First-principles data

According to PBE, AlSc2N3 (space group Immm) (-0.5% uniaxial strain along [001]) has a longest distance from Sc to its first shell of neighbours of 2.251 Å and a mean transverse strain of 0.102 %.
At the PBE level, cubic Hg3Bi2 (space group Pn-3m, No. 224) shows a formation energy of 0.22 eV/atom.
At the PBEsol level, monoclinic RhCoPt2 (space group C2/m, No. 12) (uniaxial ε_[001] = +2%, ε⊥ = 0) shows a mean distance to the nearest neighbour of 2.665 Å, a shortest distance from Pt to its first shell of neighbours of 2.657 Å and a longest distance from Pt to its first shell of neighbours of 2.757 Å.
At the LDA level, trigonal TiSn2S5Se (space group P3m1, No. 156) shows a formation energy of -0.79 eV/atom.
According to SevenNet-l3i5 (machine-learned potential), orthorhombic Au2PbPSb (space group Amm2, No. 38) (under biaxial strain of +1.5% in the (001) plane) has a volume of 26.8 Å³/atom.
According to PBEsol, Ni2PI (space group R-3m) has a volume of 15.6 Å³/atom.
At the rev-vdW-DF2 level, trigonal Ge2SbAsTe5 (space group P3m1, No. 156) ((0001)-plane biaxial strain: +1.5%, cell clamped out of plane) shows a mean distance to the nearest neighbour of 2.981 Å, a shortest distance from As to its first shell of neighbours of 2.889 Å and a longest distance from As to its first shell of neighbours of 3.074 Å.
According to r2SCAN, monoclinic CSn2N4 (space group Pm, No. 6) (remark: doubtful: the gap is so narrow that the bands may be inverted) has a hole mass (harmonic mean over directions) of 1.126 m_e.
According to PBEsol, tetragonal Pb2HfSnO6 (space group P4/mmm, No. 123) has a density of 9.786 g/cm³, a mean distance to the nearest neighbour of 2.208 Å, a lattice constant a of 4.104 Å, a lattice constant c of 8.136 Å and a mean distance from the Pb site to its 12 nearest neighbours of 2.894 Å.
At the r2SCAN level, InGa2As2Sb (space group P3m1) shows a formation energy of -0.27 eV/atom.
According to EAM (force field), monoclinic Ni3Pd (space group C2/m, No. 12) has a lowest optical phonon at the zone centre (negative if imaginary) of 91.62 cm⁻¹.
At the PBEsol level, Sr2Fe2OS2F2 (space group I4/mmm) shows a volume of 15.3 Å³/atom. As measured, it has a volume of 16.32 Å³/atom (293 K, diffraction).
At the r2SCAN level, tetragonal FePtNi6 (space group P4/mmm, No. 123) shows a density of states within about 0.2 eV of the Fermi level of 0.965 states/eV per atom, a spin polarisation near the Fermi level of -66.96 % and a largest spin moment on one atom of 3.105 μB.
According to r²SCANh, rhombohedral LaBiIn2O6 (space group R32, No. 155) has a calculated band gap of 2.95 eV.
At the PBE level, tetragonal K2CuFeCl6 (space group P4/mmm, No. 123) shows a magnetic moment of 0.45 μB/atom.
At the SevenNet-l3i5 (machine-learned potential) level, tetragonal ordered Zr0.5Ti0.5N (space group P4/mmm, No. 123) (under biaxial strain of +1% in the (110) plane) shows an energy relative to the unstrained cell of 3.919 meV/atom and a mean in-plane stress, positive in tension of 5.547 GPa.
According to PBE+U, monoclinic RbCoGe3O8 (space group C2, No. 5) has a largest spin moment on one atom of 3.050 μB.
According to Stillinger-Weber (force field), trigonal Hg3SSeTe (space group P3m1, No. 156) has a volume of 28.7 Å³/atom.
According to HSE06, orthorhombic GaB3N2P2 (space group Pmm2, No. 25) has a calculated band gap of 1.16 eV.
According to PBE, monoclinic Zr3GeO8 (space group C2/m, No. 12) (with the lattice vectors of Sn3GeO8) has a mean distance to the nearest neighbour of 1.983 Å and a mean distance from the Zr site to its 6 nearest neighbours of 2.093 Å.
According to vdW-DF-cx, monoclinic PdNiGe2 (space group P2_1/m, No. 11) has a density of states within about 0.2 eV of the Fermi level of 0.354 states/eV per atom.
According to PET-MAD-S 1.6 (machine-learned potential), rhombohedral InAl2P3 (space group R3, No. 146) has a volume of 22.2 Å³/atom.
At the HSE06@PBE level, a 2D sheet of ordered W0.5Mo0.5Te2 shows a calculated smallest direct gap of 1.690 eV.
According to PBE, monoclinic CaMn2O4 (space group C2/c, No. 15) has a formation energy of -2.04 eV/atom.
According to LDA, B1 magnesium sulfide (under biaxial strain of -2% in the (001) plane) has a volume of 16.4 Å³/atom. In experiments on unstrained MgS (Fm-3m), the volume is 17.61 Å³/atom (diffraction).
At the PBEsol level, monoclinic ordered InP0.375As0.25Sb0.375 (space group Pm, No. 6) ((100)-plane biaxial strain: +3%, cell clamped out of plane) shows a calculated band gap of 0.00 eV.
At the WC level, rutile NbO2 (space group P42/mnm) (remark: doubtful: it includes the strain energy of another functional's geometry) shows a formation energy of -2.59 eV/atom. Measurements on NbO2 (P42/mnm) find a formation enthalpy of -797 kJ/mol (rutile type).
At the HSE06@PBE level, rhombohedral LaYAl2O6 (space group R32, No. 155) ((0001)-plane biaxial strain: +2.4%, cell clamped out of plane) shows a calculated band gap of 6.74 eV.
According to SevenNet-l3i5 (machine-learned potential), orthorhombic NbW (space group Cmmm, No. 65) has a lowest optical phonon at the zone centre (negative if imaginary) of 122.3 cm⁻¹.
At the r2SCAN level, zinc blende germanium carbide shows a shear modulus (Hill average) of 162.0 GPa, a Young's modulus (Hill average) of 378.3 GPa, an energy relative to the P3m1 structure of -1.42 meV/atom, a Poisson's ratio (Hill average) of 0.167 and a Vickers hardness (empirical estimate) of 24.47 GPa.
According to PBE, BaSrGa4Te8 (space group C2) (-0.75% uniaxial strain along [001]) has a calculated smallest direct gap of 0.598 eV.
At the r2SCAN level, cubic indium monosulfide (space group Fm-3m, No. 225) shows a volume of 22.4 Å³/atom. Experiment gives InS (Pnnm) a volume of 23.29 Å³/atom (diffraction).